First-principles data

## 1T-PtS2, [1-100], [0001] shear strain component = +0.75%
HSE06+D3 results
computed VBM–CBM gap: 1.32 eV
experimental value: unstrained PtS2 (P-3m1): band gap 0.7 eV (powder, quoted from Hulliger)

## BeCd3S2Se2 (space group R3m), ε_biax = +1% in the (10-10) plane, all other strains zero
HSE06 results
computed VBM–CBM gap: 1.73 eV